DFT results

crystal  space group  theory  volume per atom [Å^3/atom]  experimental value
TaVIr2Ge2  P-4m2, No. 115  r2SCAN meta-GGA  17.1  -
K2In2BiSb  C2/m, No. 12  r2SCAN+rVV10  33.5  -
Cu2InSbS4  Cm  r2SCAN+rVV10  21.0  -
Zn8(NH2)8ClF7  P1, No. 1  r2SCAN meta-GGA  12.6  -
Cu2CdWO6  Pbca, No. 61  r2SCAN+U  12.8  -
Ca2Ta2O7  Imma, No. 74  HSE06 hybrid DFT  13.0  Ca2Ta2O7 (Fd-3m): volume 12.67 Å³/atom (diffraction)
Ti3SnO  Cmcm, No. 63  r2SCAN meta-GGA  14.8  -
NiHfO3  R-3, No. 148  r2SCAN+U  11.3  -
Ba3ThTl2Sn6  P-3m1, No. 164  vdW-DF-cx  32.7  -
GeV3O9  Cc, No. 9  r2SCAN+U  14.6  -
RbIrNbO6  P2, No. 3  r2SCAN meta-GGA  15.3  -
Ra2N  R-3m  optB86b-vdW  37.0  -